Simulation summary

## rutile TiO2 (P42/mnm)
PBEsol results
average volume per atom: 10.4 Å3/atom
observed: volume = 10.40 Å³/atom (diffraction)

## TaGeSi (C2), (001) surface, 20.0 Å film
PBE results
remark: doubtful: it includes the strain energy of another functional's geometry
surface energy σ: 1.88 J/m2

## ZnTe (F-43m)
PBE results
average volume per atom: 29.3 Å3/atom
observed: volume = 28.08 Å³/atom (diffraction)

## orthorhombic AlInScN3(010) (Imm2), 4.5 Å film
WC results
valence band maximum below the vacuum level: 4.42 eV

## tetragonal Ga2Ag (P4/mmm), neutral Ga vacancy, 24-atom cell
PBE results
DOS within ~0.4 eV of EF: 0.357 states/eV per atom

## orthorhombic SnInAu2(100) (Pmn21), 6.1 Å film
PBEsol results
remark: doubtful
DOS within ~0.2 eV of EF: 0.363 states/eV per atom

## rock-salt TiN (Fm-3m)
LDA results
DOS within ~0.4 eV of EF: 0.410 states/eV per atom

## rhombohedral SnPbTe3(11-20) (R3m), 4.3 Å film
optB88-vdW results
remark: doubtful: it includes the strain energy of another functional's geometry
surface energy σ: 0.35 J/m2

## tetragonal ordered CdS0.6Se0.4(100) (I-4m2), 8.4 Å film
r2SCAN results
surface energy σ: 0.41 J/m2

## H4AsF (P63mc), O substituting for F, 1 in 6
RPBE results
remark: doubtful: it includes the strain energy of another functional's geometry
substitutional energy: 1.42 eV

## orthorhombic Sb2Te3 (Pnma)
LDA results
hole effective mass mh* harmonically averaged over directions: 0.868 mₑ
observed: Sb2Te3 (R-3m): hole mass = 0.34 m_e (lower valence band, pocket principal axis m2)

## hexagonal Ga2InN3 (P63mc), Fe incorporated on the Ga sublattice (site 1 of 2), 1 in 12
PET-OMat-S (machine-learned potential) results
substitutional energy: 2.15 eV

## thortveitite-type In2Ge2O7(110), 15.7 Å film
MACE-MPA-0 (machine-learned potential) results
surface energy σ: 0.75 J/m2

## InAl3NAs3 (Cm)
HSE06 results
theoretical largest gap near EF: 1.206 eV
theoretical energy of the lowest unoccupied state relative to the highest occupied state: 1.206 eV

## monoclinic NiPdCoRuSi8 (Cm)
MACE-MPA-0 (machine-learned potential) results
modulus of rigidity (Hill average): 28.85 GPa
Young's modulus (Voigt–Reuss–Hill average): 81.66 GPa
highest zone-center phonon frequency of the computed cell: 348.9 1/cm
polycrystalline Poisson's ratio ν (Hill average): 0.415
polycrystalline longitudinal sound velocity: 6.136 km s⁻¹
transverse acoustic velocity vT in polycrystalline form: 2.337 km s⁻¹

## monoclinic ordered ZnS0.5Se0.5 (Cm)
PBEsol results
E_form: -0.74 eV atom⁻¹

## rhombohedral AgCu3SO (R3m)
r2SCAN results
E_form: -0.31 eV atom⁻¹

## cubic SrF2(111), 10.1 Å film
rSCAN results
E_vac − E_CBM: 1.10 eV

## tetragonal ZnZrHf (I4mm)
PBEsol results
remark: without LO-TO splitting
highest phonon wavenumber at q = 0 (without LO–TO splitting): 190 1/cm

## rhombohedral V2CO(11-20) (R-3m), 7.3 Å film
LDA results
DOS within ~0.2 eV of EF: 0.838 states/eV per atom

## cubic CdSe (Fm-3m)
r2SCAN results
average volume per atom: 23.0 Å3/atom
observed: CdSe (P63mc): volume = 28.05 Å³/atom (diffraction)

## m-ZrO2(010), 7.9 Å film
LDA results
remark: doubtful: it includes the strain energy of another functional's geometry
surface energy σ: 2.60 J/m2
observed: ZrO2 (monoclinic, P21/c): mean surface energy = 1.9 J/m² (surface enthalpy, derived from calorimetric data)

## monoclinic HgSnSe2 (Cm), sheet, 2 layers
PBE+D3(BJ) results
average distance from each atom to its closest neighbor: 2.643 Å
geometric thickness (center to center of the outermost atoms): 8.118 Å
average interlayer spacing: 4.738 Å

## Mg3ZnO4 (P3m1), (11-20) surface, 6.6 Å film
HSE06@PBE results
E_vac − E_CBM: 2.92 eV

## TaN (P63/mmc), P substituting for N, 1 in 18
PBEsol results
DOS within ~0.4 eV of EF: 0.183 states/eV per atom

## wurtzite AlN(10-10), 10.8 Å film
PBE+rVV10L results
theoretical minimum direct band gap: 2.623 eV
observed: bulk AlN (2H, P63mc): band gap = 6.2 eV (300 K)

## orthorhombic Na3Ba5Cs4 (Amm2)
MACE-MPA-0 (machine-learned potential) results
modulus of rigidity (Hill average): 1.98 GPa
Young's modulus (Voigt–Reuss–Hill average): 5.28 GPa
highest zone-center phonon frequency of the computed cell: 87.57 1/cm
ΔE_mix vs. P63/mmc CsBa2 and P63/mmc CsNa2: 19.29 meV atom⁻¹

## Hf2Ge (I4/mcm), neutral Hf vacancy, under -2% of biaxial strain in the (001) plane, 24-atom cell
LDA results
DOS within ~0.4 eV of EF: 0.690 states/eV per atom

## hexagonal CuCo (P63/mmc)
PET-OMat-S (machine-learned potential) results
minimum optical phonon frequency ω_min at the Γ point (imaginary modes negative): 85.66 1/cm

## epsilon-GaTe, sheet, 1 layer
PBE results
valence band maximum below the vacuum level: 5.33 eV
observed: GaTe (C2/m): ionisation energy = 4.95 eV

## monoclinic WTiGe2Si2(100) (C2), 8.3 Å film
PBEsol results
work function Φ: 4.47 eV

## Ti4Ru5Ni (P4/mmm), Fe substituting for Ru (next to 4 Ni, 6 Ru and 4 Ti), 5% Fe
PBEsol results
lattice parameter a: 3.050 Å
c-axis lattice parameter: 14.72 Å
⟨dNN⟩ (dopant site, 14-fold coordination): 2.727 Å
ΔV_atom/V_atom: -0.325 %